Computed values

sodium lithium indium bromide Na2LiInBr6 (R3)
functional: r²SCAN
ΔEf: -1.6 eV/atom

Nb-W compound NbW7 (P4/mmm)
functional: PBEsol+DMFT
max. long-lived d moment (PM state): 0.000 μ_B
maximum instantaneous local moment of a d shell: 1.693 μ_B
ratio of the quasiparticle effective mass to the band mass: 1.009

rubidium rhodium selenide RbRhSe2 (R-3m)
functional: vdW-DF3-opt2
atomic volume: 24 Å³ per atom

Nb2Cr3Mo (R-3m), +1% biaxial strain in the (0001) plane
functional: HSE
electronic density of states near the Fermi level (within about 0.2 eV): 0.603 states/eV per atom
total energy per atom referenced to zero strain: 3.072 meV per atom
mean in-plane stress σ∥ (positive = tensile): 3.318 GPa

W-Mn-Ir-Rh compound WMnIrRh (I-4m2)
functional: GGA-PBEsol
remark: not the ground state
stiffness matrix element C12: 188.9 GPa
stiffness matrix element C13: 212.8 GPa
stiffness matrix element C33: 535.9 GPa
stiffness matrix element C44: 199.6 GPa
maximum atom-resolved spin moment: 1.798 μ_B
Voigt-Reuss-Hill Poisson ratio ν_VRH: 0.250

Ca-La-Zn compound CaLaZn4 (Imm2)
functional: HSE
ΔEf: -0.3 eV/atom

barium silver silicide BaAg2Si2 (I4/mmm)
functional: GGA-PBEsol
remark: without LO-TO splitting
highest Γ-point phonon frequency: 351 cm⁻¹

Mg2ThS4 (Cmmm)
functional: GGA-PBEsol
reciprocal of the direction-averaged inverse hole effective mass: 0.793 m_0
Hill shear modulus: 26.94 GPa
Hill-averaged Young's modulus: 68.14 GPa
Voigt-Reuss-Hill Poisson ratio ν_VRH: 0.265
polycrystalline longitudinal elastic wave velocity vl: 4.387 km s⁻¹

Sr-Pd-Pt compound Sr2PdPt (R3m)
functional: HSE12
lowest optical phonon frequency at Γ (imaginary shown as negative): 72.72 cm⁻¹

Ag2GeS2Te (Cmc21)
functional: GGA-PBEsol
calculated bandgap: 0.3 eV

TiNb2Si2C5 (P3m1)
functional: SevenNet-0 (machine-learned potential)
K0: 213 GPa

ZnAl2Se4 (I-42m)
functional: DFT-LDA
ΔEf: -0.8 eV/atom

hafnium niobium gallium nitride HfNb3Ga2N2 (P3m1)
functional: r²SCAN
ab-plane electron-phonon resistivity at 300 K: 39.58 μΩ cm
e-ph resistivity at 300 K (I ∥ c): 244.5 μΩ cm
EPC constant λ: 0.949
electron mean free path at 300 K: 2.327 nm

In4GaSb5 (Imm2)
functional: r²SCAN
density: 5.577 g/cm³
mean nearest-neighbor separation: 2.767 Å
a: 4.577 Å
b-axis length: 22.89 Å
unit cell dimension c: 6.468 Å
mean Sb-site bond distance (CN = 4): 2.804 Å

SrGaSi (Pmmm)
functional: HSE12+SOC
atomic volume: 24 Å³ per atom

barium magnesium oxide Ba2MgO3 (Immm)
functional: r²SCAN
electron effective mass m*: 0.52 m_0

scandium aluminum nitride ScAl3N4 (Pm), +3% biaxial strain in the (100) plane, other dimensions held
functional: GGA-PBEsol
calculated lowest direct bandgap: 3.104 eV

Y-Cu-Au compound Y2CuAu (Fm-3m), on the lattice of Y2CuGa
functional: rSCAN
electronic density of states near the Fermi level (within about 0.2 eV): 0.526 states/eV per atom
mean Fermi velocity ⟨vF⟩: 4.889 10⁵ m/s

Nb3CrC4 (Pm-3m), -1% biaxial strain in the (001) plane
functional: AM05
electronic density of states near the Fermi level (within about 0.2 eV): 0.380 states/eV per atom
spin polarisation near the Fermi level: 7.43 %
maximum atom-resolved spin moment: 1.992 μ_B
total energy per atom referenced to zero strain: 5.402 meV per atom
mean in-plane stress σ∥ (positive = tensile): -8.141 GPa

ZrCoNiZn (F-43m), +1% uniaxial strain along [111]
functional: r²SCAN
lowest optical phonon frequency at Γ (imaginary shown as negative): 156.4 cm⁻¹

Cu3PSe4 (P-43m)
functional: PET-OMAD-S (machine-learned potential)
ΔEf: -0.1 eV/atom

Zr-Rh-Co-Al compound ZrRhCoAl (F-43m)
functional: PBEsol+DMFT
remark: not the ground state
max. long-lived d moment (PM state): 0.606 μ_B
maximum instantaneous local moment of a d shell: 1.503 μ_B
ratio of the quasiparticle effective mass to the band mass: 1.837

Al2AsSb (P-4m2), -2.4% biaxial strain in the (001) plane
functional: PET-OMAD-S (machine-learned potential)
total energy per atom referenced to zero strain: 8.064 meV per atom
mean in-plane stress σ∥ (positive = tensile): -2.121 GPa

LiYRhSb (F-43m)
functional: GGA-PBEsol
remark: doubtful
mean high-frequency relative permittivity: 18.63
long-wavelength refractive index n∞ averaged over polarisation directions: 4.316

cobalt germanide CoGe2 (Pnnm)
functional: PET-OMat-S (machine-learned potential)
atomic volume: 15 Å³ per atom

Ti-Nb-Mo-Ga compound TiNbMoGa (P4mm)
functional: GGA-PBEsol
orientationally averaged ρλ figure of merit: 22.34 10⁻¹⁶ Ω m²
ρλ figure of merit for basal-plane transport: 23.39 10⁻¹⁶ Ω m²
ρλ figure of merit for c-axis transport: 20.50 10⁻¹⁶ Ω m²
Voigt-Reuss-Hill Poisson ratio ν_VRH: 0.303
polycrystalline longitudinal elastic wave velocity vl: 5.898 km s⁻¹
polycrystalline transverse sound velocity: 3.135 km s⁻¹

Ti-Ag-Al compound TiAg4Al (Cmmm)
functional: r²SCAN+SOC
atomic volume: 16 Å³ per atom

Cd4Zn3S6Se (R3m), at 4 GPa
functional: Stillinger-Weber (force field)
atomic volume: 22 Å³ per atom

cadmium arsenide CdAs2 (Pna21)
functional: DFT-LDA
calculated lowest direct bandgap: 0.858 eV

ScSbO4 (Cmmm)
functional: HSE
calculated bandgap: 3.4 eV

platinum nickel selenide PtNi3Se6 (R3)
functional: r²SCAN
electronic density of states near the Fermi level (within about 0.2 eV): 0.536 states/eV per atom

gallium sulfide Ga2S3 (Cm)
functional: HSE
atomic volume: 25 Å³ per atom
experiment: Ga2S3 (Cc): volume = 21.34 Å³/atom (294 K, diffraction)